DFT results

GGA-PBEsol gives O4TiV in Pmc21 an average volume per atom of 15.9 Å³/atom.
rigid-ion Morse (force field) predicts that Ba3O9Ti2Zr in Cmmm has an average volume per atom of 13.5 Å³/atom.
SevenNet-l3i5 (machine-learned potential) gives As2Ga3Sb in P3m1 an average volume per atom of 25.6 Å³/atom.
GGA-PBE predicts that AlIn4P3Sb2 in Cm has an average volume per atom of 28.9 Å³/atom.
revPBE predicts that fcc Pt has an average volume per atom of 15.8 Å³/atom. As measured, Pt (Fm-3m) has a volume of 15.08 Å³/atom (diffraction).
MEAM (force field) gives CoNi3 in Cmmm (-2% biaxial strain in the (001) plane) an average volume per atom of 10.7 Å³/atom.
revPBE+D3(BJ) gives InPbS2 in P4/mmm an average volume per atom of 24.0 Å³/atom.
rVV10 predicts that Ge3Si in P-4m2 (-1% biaxial strain in the (100) plane) has an average volume per atom of 22.9 Å³/atom.
r²SCAN predicts that NiSi in Pmmn (-1.2% uniaxial strain along [010]) has an average volume per atom of 11.3 Å³/atom. Experiment gives unstrained NiSi (Pnma) a volume of 12.09 Å³/atom (diffraction).
GGA-PBE predicts that In2N5Sc3 in I4/mmm (+1.5% biaxial strain in the (001) plane) has an average volume per atom of 12.3 Å³/atom.
GGA-PBE predicts that GeHf2O8Sn in Immm (-1.6% biaxial strain in the (001) plane) has an average volume per atom of 11.7 Å³/atom.
GGA-PBEsol gives Co3La2 in Cmce (+1% biaxial strain in the (001) plane) an average volume per atom of 18.2 Å³/atom. When unstrained Co3La2 (Cmce) is measured, the volume is 19.59 Å³/atom (diffraction).
GGA-PBEsol predicts that Al3Ga2InP6 in Cm has an average volume per atom of 21.1 Å³/atom.
GGA-PBE gives CrO2Pt in C2/m (-1.5% uniaxial strain along [001]) an average volume per atom of 11.3 Å³/atom.
GGA-PBE gives HfZrO4 in Pc (-0.75% biaxial strain in the (100) plane) an average volume per atom of 11.7 Å³/atom.
GGA-PBE predicts that Al4ErFe8 in I4/mmm has an average volume per atom of 13.6 Å³/atom.
LDA gives φ-AgIn2 in I4/mcm (+1.6% biaxial strain in the (001) plane) an average volume per atom of 21.4 Å³/atom. Experimentally, unstrained AgIn2 (I4/mcm) has a volume of 22.17 Å³/atom (diffraction).
LAK predicts that AuMgN in F-43m has an average volume per atom of 14.7 Å³/atom.
optB88-vdW predicts that Cd4SSe2Te in Pmm2 (-2% uniaxial strain along [010]) has an average volume per atom of 30.0 Å³/atom.
PET-MAD-S 1.6+D3(BJ) (machine-learned potential) predicts that Ca4ZnO5 in I4/mmm (-1.5% uniaxial strain along [001]) has an average volume per atom of 12.7 Å³/atom.
GGA-PBE predicts that C8GeSi7 in R3m (-2% uniaxial strain along [0001]) has an average volume per atom of 10.5 Å³/atom.
LDA predicts that BiCa6N2Sb in Fm-3m has an average volume per atom of 21.9 Å³/atom.
GGA-PBEsol gives FeNi in Pm-3m an average volume per atom of 11.1 Å³/atom. As measured, FeNi (P4/mmm) has a volume of 11.49 Å³/atom (diffraction).
PET-MAD-S 1.6 (machine-learned potential) predicts that Ag2AuCuIn12 in Pmm2 (at 2 GPa) has an average volume per atom of 23.4 Å³/atom.